DFT results

rock-salt HfN(001) (space group Fm-3m) (9.0 Å slab) was studied in r²SCAN, where its work function Φ equals 2.22 eV. Experiment gives HfN (Fm-3m) a work function of 3.7 eV.
B82-AlZr2 was studied in PBEsol, where its electronic DOS in a window of about ±0.2 eV centered on the Fermi energy equals 0.917 states/eV per atom.
Si-XII was studied in HSE03, where its theoretical ε(lowest unoccupied) − ε(highest occupied) equals 0.000 eV.
The point defect Al(Si) (site 1 of 3) in SnGe2Si3N8 (space group Pm) (substituted fraction x = 1/6) was studied in r²SCAN, where its total spin magnetic moment of the cell equals 1 μ_B and its maximum site-projected spin moment equals 0.230 μ_B.
The point defect Cu(Zn) in ZnSe (substituted fraction x = 1/16) was studied in MACE-MPA-0 (machine-learned potential), where its substitutional energy equals 1.12 eV.
Nb2PdO3S3 (space group Cm) was studied in r2SCAN+D3(BJ), where its electronic DOS in a window of about ±0.4 eV centered on the Fermi energy equals 0.111 states/eV per atom.
The point defect Sb(Se) in MoWSe2Te2 (space group P-6m2) (25% Sb doping) was studied in PW91 (remark: doubtful), where its total spin magnetic moment of the cell equals 0.122 μ_B and its maximum site-projected spin moment equals 0.068 μ_B.
Within optB88-vdW, the neutral point defect Vac(Ta) in TaTiSi2 (space group P-6m2) (simulation box of 36 atoms) is found to have an electronic DOS in a window of about ±0.4 eV centered on the Fermi energy of 0.554 states/eV per atom.
Within PBE, Al3GaO6 (space group R3) is found to have a unit-cell parameter a of 4.872 Å and a cell parameter along the c axis of 13.24 Å.
HgBrI (space group P-4m2) was studied in r2SCAN+D4, where its theoretical maximum gap around the Fermi energy equals 1.165 eV and its theoretical ε(lowest unoccupied) − ε(highest occupied) equals 1.165 eV. Measurements on HgBrI (alloy, Cmc21) find a band gap of 2.7 eV (approximate absorption edge from UV-vis diffuse reflectance).
Within LAK, Ge2Sb2Te5(010) (space group Cm) (12.0 Å slab) (remark: doubtful: it includes the strain energy of another functional's geometry) is found to have a surface energy γ of 0.09 J/m2.
Within SevenNet-0+D3(BJ) (machine-learned potential), the point defect Se(Br) (3-fold site) in orthorhombic BaBr2 (substituted fraction x = 1/16) is found to have a substitutional energy of 2.26 eV.